We ran DFT (r2SCAN) on rhombohedral Pb2SSe (#166) and found that its Hill-averaged shear modulus G_H is 30.68 GPa, its E_Hill is 77.53 GPa, its energy difference ΔE with respect to the C2/m phase is -2.23 meV per atom, its polycrystalline Poisson's ratio ν (Hill average) is 0.264 and its v_L (polycrystal) is 3.505 km/s.
When rhombohedral La2Au4GaSb (#166) (+1.2% biaxial strain in the (10-10) plane) is calculated with DFT (PBEsol), the unit cell dimension a is 4.977 Å, the unit-cell parameter c is 24.54 Å, the mass density is 11.72 g/cc, the mean nearest-neighbour (NN) spacing is 2.896 Å, the minimum first-shell distance around La is 2.956 Å and the longest La bond length in the first coordination shell is 3.620 Å.
We ran rev-vdW-DF2 on hexagonal MoSeTe (#187) (+2.4% biaxial strain in the (0001) plane, other dimensions held) and found that its E(ε) − E(0) is 14.12 meV per atom and its mean in-plane stress (negative in compression) is 4.056 GPa.
When orthorhombic TlHg3O2 (#51) is calculated with DFT (PBE), the ΔE_f is -0.1 eV per atom.
When tetragonal GaAl6BSb8 (#111) is calculated with PET-OMAD-S (machine-learned potential), the Hill-averaged shear modulus G_H is 29.13 GPa, the E_Hill is 74.20 GPa, the elastic stiffness constant C11 is 82.75 GPa, the elastic stiffness constant C12 is 40.77 GPa, the elastic stiffness constant C13 is 41.35 GPa and the elastic stiffness constant C33 is 79.64 GPa.
We ran DFT (PBEsol) on tetragonal EuIn2Si2 (#99) (+1.2% uniaxial strain along [001]) and found that its unit cell dimension a is 4.365 Å, its unit-cell parameter c is 7.205 Å, its mass density is 5.294 g/cc, its mean nearest-neighbour (NN) spacing is 2.800 Å, its minimum first-shell distance around Si is 2.687 Å and its longest Si bond length in the first coordination shell is 3.164 Å.
We ran DFT (PBEsol) on orthorhombic InGaTe2 (#23) and found that its average volume per atom is 28 Å3/atom.
When tetragonal HfTi2O6 (#139) (on the lattice of HfZr2O6) is calculated with DFT (PBEsol), the mean nearest-neighbour (NN) spacing is 2.180 Å and the average distance from the Ti site to its 8 nearest neighbors is 2.176 Å.
When rhombohedral Co3NiSi4 (#146) (at 1.5 GPa) is calculated with DFT (PBEsol), the unit cell dimension a is 6.202 Å, the unit-cell parameter c is 7.633 Å, the mass density is 6.814 g/cc, the mean nearest-neighbour (NN) spacing is 2.302 Å, the minimum first-shell distance around Ni is 2.324 Å and the longest Ni bond length in the first coordination shell is 2.703 Å.
When orthorhombic BaCaTi2O6 (#44) (-1% uniaxial strain along [100]) is calculated with DFT (PBE), the average Poisson strain is 0.121 %.
When hexagonal CrNiAs (#189) is calculated with DFT (PBE), the magnetic moment per atom is 1.0 μB per atom. In experiments on it, the saturation moment per atom is 0.3713 μB (powder, 4.2 K, SQUID magnetometry).
When tetragonal AuGaGeSe4 (#82) (+6.75% shear strain between [001] and [100]) is calculated with DFT (PBE), the mean nearest-neighbour (NN) spacing is 2.450 Å, the minimum first-shell distance around Ga is 2.451 Å and the longest Ga bond length in the first coordination shell is 2.494 Å.
When orthorhombic PdWS4 (#74) is calculated with PET-OMat-S (machine-learned potential), the ΔE_f is -0.3 eV per atom.
When trigonal Ti3Ta3Al2C4 (#156) is calculated with DFT (LDA), the electronic density of states near the Fermi level (within about 0.4 eV) is 0.320 states/eV per atom.
We ran PET-OMat-S (machine-learned potential) on tetragonal RuNiSi4 (#123) and found that its bulk modulus B is 152 GPa.
We ran revPBE on monoclinic TaNbC2 (#12) (R-3m order) (remark: doubtful: it includes the strain energy of another functional's geometry) and found that its total energy with respect to the Cm-ordered phase is 0.079 meV per atom.
When monoclinic TaNb3O8 (#12) is calculated with DFT (PBEsol), the ΔE_f is -2.6 eV per atom.
When orthorhombic Nb2CAs (#26) (at 4.5 GPa) is calculated with DFT (r2SCAN), the electronic density of states near the Fermi level (within about 0.2 eV) is 0.392 states/eV per atom.
We ran DFT (PBEsol) on tetragonal MgSnZn2O4 (#111) (remark: doubtful: it includes the strain energy of another functional's geometry) and found that its ΔE_f is -1.6 eV per atom.
When ScGaAlInO6 (R3) (+0.75% uniaxial strain along [0001]) is calculated with DFT (LDA), the average volume per atom is 10 Å3/atom.
We ran TPSS on trigonal VSe2 (vanadium diselenide) (#164) and found that its calculated bandgap energy is 0.0 eV.
When trigonal Zr10AlCd6Sn (#162) is calculated with DFT (r2SCAN), the electronic density of states near the Fermi level (within about 0.4 eV) is 1.053 states/eV per atom.
We ran PET-MAD-S 1.6 (machine-learned potential) on monoclinic Cd4SSe2Te (#6) and found that its Hill-averaged shear modulus G_H is 13.61 GPa, its E_Hill is 37.21 GPa, its polycrystalline Poisson's ratio ν (Hill average) is 0.367, its v_L (polycrystal) is 3.464 km/s, its polycrystalline transverse sound velocity is 1.585 km/s and its θ_D from elastic constants is 172.3 K.
When IrNi2Si6 (I4/mmm) is calculated with SevenNet-l3i5 (machine-learned potential), the elastic stiffness constant C44 is 31.10 GPa, the polycrystalline Poisson's ratio ν (Hill average) is 0.429, the v_L (polycrystal) is 5.643 km/s, the polycrystalline transverse sound velocity is 1.983 km/s and the θ_D from elastic constants is 277.6 K.
We ran PBE+D3 on a sheet of CuTe (+1.5% biaxial strain in its plane) and found that its electronic density of states near the Fermi level (within about 0.2 eV) is 0.343 states/eV per atom.
When indium antimonide-I (+1.6% uniaxial strain along [111]) is calculated with RPBE, the E(ε) − E(0) is 1.661 meV per atom and the stress along the uniaxial loading direction (positive for tension) is 0.915 GPa.
We ran DFT (PBEsol) on Ru3RhAl4 (Im-3m) (remark: doubtful) and found that its electronic density of states near the Fermi level (within about 0.4 eV) is 0.636 states/eV per atom.
When trigonal TaWS2Se2 (#156) is calculated with PBE+D3(BJ) (remark: doubtful), the electronic density of states near the Fermi level (within about 0.4 eV) is 0.348 states/eV per atom.
When Ge3Si3N8 (C2) is calculated with MACE-MPA-0 (machine-learned potential), the bulk modulus B is 210 GPa.
We ran B3LYP on monoclinic HfSSe (#10) (-1.5% biaxial strain in the (100) plane) and found that its calculated bandgap energy is 1.5 eV.
When cubic strontium titanate (#221) (+2% biaxial strain in the (001) plane) is calculated with hybrid DFT (HSE06), the calculated bandgap energy is 3.1 eV. Experimentally, unstrained SrTiO3 (perovskite, Pm-3m) has a band gap of 3.3 eV.
We ran SevenNet-l3i5 (machine-learned potential) on monoclinic KLiH2O2 (#6) (-1% biaxial strain in the (100) plane) and found that its E(ε) − E(0) is 0.352 meV per atom and its mean in-plane stress (negative in compression) is -0.436 GPa.